Calculated properties

We ran r²SCAN on the (111) surface of HfNiRh₂ (P4/mmm) and found that its ΔE_ads(H₂O) at the r²SCAN level is -0.86 eV, its ΔE_ads(NH₃) at the r²SCAN level is -1.11 eV and its H₂O adsorption energy minus NH₃ adsorption energy with the r2SCAN meta-GGA functional is 0.243 eV.
We ran r²SCAN on the (201̄) surface of Y₃CuGe₃ (C2/m) and found that its surface energy σ is 0.94 J m⁻².
When Hf₄CN₃ (R3̄m) is calculated with r2SCAN+rVV10, the elongation of the equilibrium crystal shape is 1, the degree of flatness of the equilibrium particle shape is 1.02, the Wulff-shape surface energy Σγ_hkl A_hkl/ΣA_hkl is 2.10 J m⁻², the energy of formation for a particle 5 nanometres in size is -1.576 eV atom⁻¹ and the particle sphericity from the Wulff construction is 0.84.
When ScPuO₄ (R3̄m) is calculated with r²SCAN, the B_0 is 202 GPa.
We ran r²SCAN on beta-GeSe₂ and found that its optical dielectric constant calculated with r2SCAN is 5.88.
When MnPtAsO₆ (P3̄1c) is calculated with r2SCAN+rVV10, the largest atomic magnetic moment is 3.36 μB, the μ_0M is 0.51 T and the energy of the lowest non-ferromagnetic order relative to the ferromagnetic state is 1 meV per magnetic atom.
When Y3CuO6 (P-1) is calculated with r²SCAN, the density is 5.50 g cm⁻³, the E_compound − E_competing phases is 20 meV atom⁻¹ and the cohesive energy per atom is 6.40 eV atom⁻¹.
We ran r2SCAN+D4 on Nb₂Te (C2/m) and found that its calculated band gap is 0.00 eV.
When Ti₅Rh₆In (P3̄m1) is calculated with r2SCAN+rVV10, the net spin moment is 0.00 μ_B/atom.
We ran HSE06 on PbSb₂Te₄ (R3̄m) and found that its net spin moment is 0.00 μ_B/atom.
When the (331̄) surface of Sc₃SbS (C2/c) is calculated with r²SCAN, the surface energy σ is 0.88 J m⁻².
We ran r2SCAN+rVV10 on V₂O₅ (Pnma) and found that its ΔE_f is -2.48 eV atom⁻¹. As measured, V2O5 (Pmmn) has a formation enthalpy of -370.6 kcal/mol (298.15 K).
We ran r²SCAN on an isolated Bi solute atom in Ti₂GeSi₃ (Pmmn) and found that its enthalpy of solution of Bi is 2.57 eV, its E_sol(Bi) at the solubility limit is 2.57 eV and its relaxation volume of the Bi solute is 12.5 Å3.
We ran HSE06+D3 on CuInTeS (Cc) and found that its calculated minimum direct band gap is 1.26 eV, its calculated band gap with SOC is 1.17 eV, its density is 5.74 g cm⁻³ and its E_compound − E_competing phases is 21 meV atom⁻¹.
We ran PET-MAD, by classical dynamics on Ta₃Ga₂N (P4₁32) (temperature: 1600) and found that its linear thermal expansivity α averaged over 300–1600 K in MD with a foundation potential is 9.0 ×10⁻⁶ K⁻¹.
When In₂SbP (P4̄m2) is calculated with HSE06, the calculated band gap is 0.35 eV.
We ran r2SCANh on In₃₁AsO₄₈ (R3) and found that its calculated band gap is 1.39 eV.
We ran HSE06 on Rb₂PbO₂ (P1̄) and found that its calculated band gap is 2.71 eV.
When BaSrInNbO6 (F-43m) is calculated with r²SCAN, the net spin moment is 0.00 μ_B/atom.
We ran the study of a defect (r2SCAN, against HSE06's band edges) on interstitial Ne in AgGeSiP3 (Cm) and found that its defect formation energy (DFE) with E_F at the center of the band gap, under defect-favoring growth conditions is 2.05 eV and its interstitial formation energy at mid-gap (elemental reference) is 2.05 eV.
We ran r2SCAN, with a whole hole on Zn₂GeS₄ (I4̄2m) (element: S, hole: whole) and found that its position of the first maximum in the first derivative of the full-core-hole S K-edge XAS spectrum is 2470.9 eV, its S K-edge first-peak energy with a full core hole is 2471.5 eV, its σ_abs at the first S K-edge XAS peak (FCH) is 0.139 Mb and its energy of the strongest S K-edge peak (full core hole) is 2471.5 eV.
We ran HSE06 on wurtzite CoO and found that its largest atomic magnetic moment is 2.48 μB, its μ_0M is 0.00 T and its energy of the lowest non-ferromagnetic order relative to the ferromagnetic state is -55 meV per magnetic atom. In the lab, CoO (Fm-3m) shows an ordered moment of 3.98 μB (for Co).
When Rb2Hg3Br8 (C2/m) is calculated with r2SCAN+rVV10, the net spin moment is 0.00 μ_B/atom.
We ran r2SCAN+U+rVV10 on Gd₂MoO₆ (C2/c) and found that its ΔE_f is -3.12 eV atom⁻¹.